Task: estimate the PBEsol result for Heusler MnNi2Sn.
Answer: magnetic moment 0.99 μB/atom
When it is measured, the saturation moment per atom is 1.05 μB (L21, spontaneous magnetisation at 4.2 or 5 K).

Q: What does rev-vdW-DF2 give for GaIrLi2 [F-43m]?
A: The DOS within ~0.2 eV of EF is 0.295 states/eV per atom and the average vF is 8.133 10⁵ m/s.

Task: estimate the PBEsol result for Ge2SeSnTe2 [P1].
Answer: formation energy from the elements -0.19 eV/atom

Task: estimate the r²SCAN+D3(BJ) result for MoS4Sn [Cm].
Answer: avg. NN distance at the Sn site (6 neighbors) 2.628 angstrom

Q: What does LDA give for CTeZn3 [Pmmm] (at a pressure of 8 GPa)?
A: The DOS within ~0.2 eV of EF is 0.202 states/eV per atom.

Q: What does MACE-MPA-0 (machine-learned potential) give for zinc-blende Sn0.5Ge0.5?
A: The E − E(I-4m2) is -129.6 meV/atom.

Q: What does PBE give for CuLaO6Ti2 [P4/mmm] (remark: doubtful)?
A: The directional harmonic mean hole mass ⟨1/mh*⟩⁻¹ is 3.836 m₀.

Task: estimate the r²SCAN result for In2O3 [R-3] (+3.6% shear strain between [0001] and [11-20]).
Answer: mean distance to the closest neighbouring atom 2.117 angstrom, d_min(O–first shell) 2.104 angstrom and first-shell O bond distance (max.) 2.365 angstrom

Task: estimate the PBEsol result for SnSi4C5 [R3m] (remark: doubtful: it includes the strain energy of another functional's geometry).
Answer: formation energy from the elements 0.13 eV/atom

Q: What does r²SCAN give for zinc-blende Si0.5Ge0.5?
A: The longitudinal wave speed cL in a polycrystal is 6.580 km s⁻¹, the speed of sound (shear waves, polycrystal) is 4.020 km s⁻¹ and the Debye temperature ΘD from the average sound velocity is 475.6 K.

Task: estimate the SevenNet-l3i5+D3(BJ) (machine-learned potential) result for In2LuO6Sc [I-42m].
Answer: formation energy from the elements -2.17 eV/atom

Q: What does rev-vdW-DF2 give for ordered NbWSe2.5Te1.5 [P3m1] (ε_biax = -0.5% in the (0001) plane)?
A: The perpendicular strain ε⊥ along the (0001) normal is 0.274 %.

Task: estimate the MACE-MPA-0 (machine-learned potential) result for GaSc2As3 [Cmcm] (at 6 GPa).
Answer: cell volume per atom 22.4 Å³/atom

Task: estimate the PET-MAD-S 1.6 (machine-learned potential) result for Sc2AlBiO6 [R3] (+2% biaxial strain in the (0001) plane, other dimensions held).
Answer: total energy per atom referenced to zero strain 12.28 meV/atom and mean in-plane stress σ∥ (positive = tensile) 8.260 GPa

Q: What does WC+SOC give for rock-salt AgCl [Fm-3m]?
A: The directional harmonic mean hole mass ⟨1/mh*⟩⁻¹ is 0.684 m₀.

Q: What does PBEsol give for AgAlO2 [P63/mmc] (+3% biaxial strain in the (0001) plane) (remark: without LO-TO splitting)?
A: The highest Γ-point phonon frequency is 746 cm-1.
In experiments on unstrained AgAlO2 (3-layer polytype, R-3m), the highest zone-centre phonon is 711 cm⁻¹ (powder, Raman).

Q: What does rSCAN give for ordered Ba0.5Sr0.5MnO3 [P-6m2]?
A: The largest atomic spin magnetic moment is 2.791 Bohr magnetons.

Q: What does PBE give for NbS3SeW [P3m1] (uniaxially strained by -2% along [11-20])?
A: The DOS within ~0.2 eV of EF is 0.437 states/eV per atom.

Q: What does r²SCAN give for ordered Sn0.125Si0.375Ge0.5 [Cm]?
A: The formation energy from the elements is 0.08 eV/atom.

Q: What does r²SCAN give for TeZn?
A: The conduction-band effective mass is 0.11 m₀.
As measured, it has an electron mass of 0.122 m_e (cubic).

Task: estimate the SevenNet-l3i5 (machine-learned potential) result for O3TiY [R-3c] (remark: without LO-TO splitting).
Answer: highest Γ-point phonon frequency 517 cm-1
As measured, O3TiY (Pnma) has a highest zone-centre phonon of 650 cm⁻¹ (single crystal, 80 K, polarized Raman scattering).

Q: What does PBE give for a sheet of TaNbMo2Se8 (+0.75% uniaxial strain in its plane, at right angles to a shortest lattice vector)?
A: The cell parameter a is 6.798 angstrom, the cell length b is 11.90 angstrom, the mean distance to the closest neighbouring atom is 2.568 angstrom, the distance between the outermost atomic planes is 3.354 angstrom, the d_min(Se–first shell) is 2.560 angstrom and the first-shell Se bond distance (max.) is 2.613 angstrom.

Task: estimate the optB86b-vdW result for Si3Ge7C2 [Cm].
Answer: DOS within ~0.4 eV of EF 0.136 states/eV per atom

Q: What does HSE06@PBE give for S4SiSn2 [P2_1/c] (uniaxially strained by +3% along [010])?
A: The computed lowest direct bandgap is 2.677 eV.
As measured, unstrained S4SiSn2 (monoclinic, P21/c) has a band gap of 2.0 eV.

Task: estimate the LDA result for AlGa2O6Sc [Cm].
Answer: d_min(Al–first shell) 1.875 angstrom and first-shell Al bond distance (max.) 2.021 angstrom

Task: estimate the PBE result for SnSiGe2 [R3m] (remark: doubtful).
Answer: DOS within ~0.2 eV of EF 0.049 states/eV per atom

Q: What does r²SCAN give for AgF2Li [R-3m] (remark: doubtful: it includes the strain energy of another functional's geometry)?
A: The E − E(I-42d) is -38.07 meV/atom.

Q: What does PET-MAD-S 1.6 (machine-learned potential) give for AsIn4NP2 [R3m]?
A: The arithmetic mean of the Voigt and Reuss shear moduli is 30.76 GPa, the Young's modulus (Voigt–Reuss–Hill average) is 80.58 GPa, the elastic stiffness c11 is 113.7 GPa, the elastic stiffness c12 is 48.59 GPa, the elastic stiffness c13 is 42.03 GPa and the elastic stiffness c33 is 145.0 GPa.

Q: What does PET-OMAD-S (machine-learned potential) give for ordered GeS0.75Se0.25 [R-3m] (at a pressure of 1.5 GPa)?
A: The cell volume per atom is 19.2 Å³/atom.

Q: What does LDA give for AgIn2N [P4/mmm]?
A: The DOS at EF is 0.367 states/eV per atom.

Q: What does revPBE+D3(BJ) give for ClK10N3 [P-6m2]?
A: The DOS within ~0.4 eV of EF is 0.503 states/eV per atom.

Task: estimate the SevenNet-0 (machine-learned potential) result for Al3GaN6Sc2 [P4mm].
Answer: arithmetic mean of the Voigt and Reuss shear moduli 143.5 GPa, Young's modulus (Voigt–Reuss–Hill average) 356.1 GPa, elastic stiffness c11 450.0 GPa, elastic stiffness c12 112.2 GPa, elastic stiffness c13 141.5 GPa and elastic stiffness c33 371.7 GPa